DFT results

Formula & Symmetry & Case & Functional & Remark & Theoretical E$_g$^dir [eV] & expt. \\
\hline
ScInO$_3$ & #161 & - & HSEsol & - & 4.303 & - \\
InSb & - & (110) film, about 11 Å thick, with As for the outermost Sb & PBE0@PBE & - & 1.590 & - \\
BiAsO4 & I41/a & (001) surface, 11.9 Å film & HSE06@PBE & - & 3.966 & - \\
1T-SnS$_2$ & - & two-dimensional structure, 3-layer stack & B3LYP & - & 2.910 & bulk SnS2 (P-3m1): smallest direct gap = 2.88 eV (optical measurement) \\
orthorhombic GeSe & - & two-dimensional structure, 2-layer stack & r²SCAN & - & 1.192 & GeSe (Pnma): smallest direct gap = 1.52 eV (nanostructure, 4 layers, diffuse reflectance) \\
(010) In$_2$AlAs$_2$Sb surface & #44 & 8.6 Å thin film & PBE & - & 0.829 & - \\
GaInSb2 & P3m1 & (11-20) surface, 6.6 Å film & LDA & - & 0.905 & bulk Ga0.5In0.5Sb (alloy, F-43m): band gap = 0.34 eV \\
ZrPtS$_2$Se$_2$ & #6 & two-dimensional structure, 1 monolayer & PBE0@PBE & - & 2.279 & - \\
NbCoSn & F-43m & - & PBEsol & - & 1.291 & - \\
wurtzite ZnSe & P63mc & (10-10) surface, 3.4 Å film & GLLB-SC & - & 3.927 & bulk ZnSe (wurtzite, P63mc): band gap = 2.83 eV \\
(110) cubic SrCl$_2$ surface & - & 22.0 Å thin film & PBE & - & 4.674 & bulk SrCl2 (Fm-3m): band gap = 7.5 eV (Cl K and L2) \\
Cr$_2$O$_5$ & #59 & two-dimensional structure, 1 monolayer & rev-vdW-DF2 & doubtful & 0.530 & - \\
(001) Ga$_2$Ge$_2$O$_7$ surface & #15 & 13.9 Å thin film & LDA & - & 2.534 & - \\
BiSbS3 & C2/m & - & HSE06@PBE & - & 1.127 & - \\
Ga3P2As & P3m1 & (11-20) surface, 3.9 Å film & r²SCAN & - & 2.267 & - \\
(11-20) Si$_2$GeSn surface & #156 & H-terminated 4.1 Å slab & PBE & - & 3.058 & - \\
(110) zinc blende SiGe surface & #216 & H-terminated 5.9 Å slab & PBE & - & 1.536 & - \\
Pb3SSeTe & P3m1 & (11-20) surface, 4.3 Å film & HSE06@PBE & - & 2.081 & - \\
(110) rock salt NaCl surface & - & 6.0 Å thin film & PBE+rVV10L & - & 3.932 & bulk NaCl (Fm-3m): band gap = 9.1 eV \\
(001) NaO$_3$Cl surface & #11 & 12.4 Å thin film & vdW-DF-C09 & - & 4.625 & - \\
Li$_4$AlTaO$_6$ & #38 & - & HSE06@PBE & - & 5.608 & - \\
(010) AlGa$_5$P$_6$ surface & #8 & 17.5 Å thin film & PBE & - & 1.468 & - \\
MgZn$_2$O$_3$ & #71 & - & HSE06@PBE & - & 4.322 & MgZn2O3 (alloy, P63mc): band gap = 3.99 eV (film, optical transmission) \\
(110) zinc blende AlAs surface & #216 & 14.1 Å thin film & HSE06@PBE & - & 2.084 & bulk AlAs (F-43m): smallest direct gap = 3.1 eV (300 K, at Gamma) \\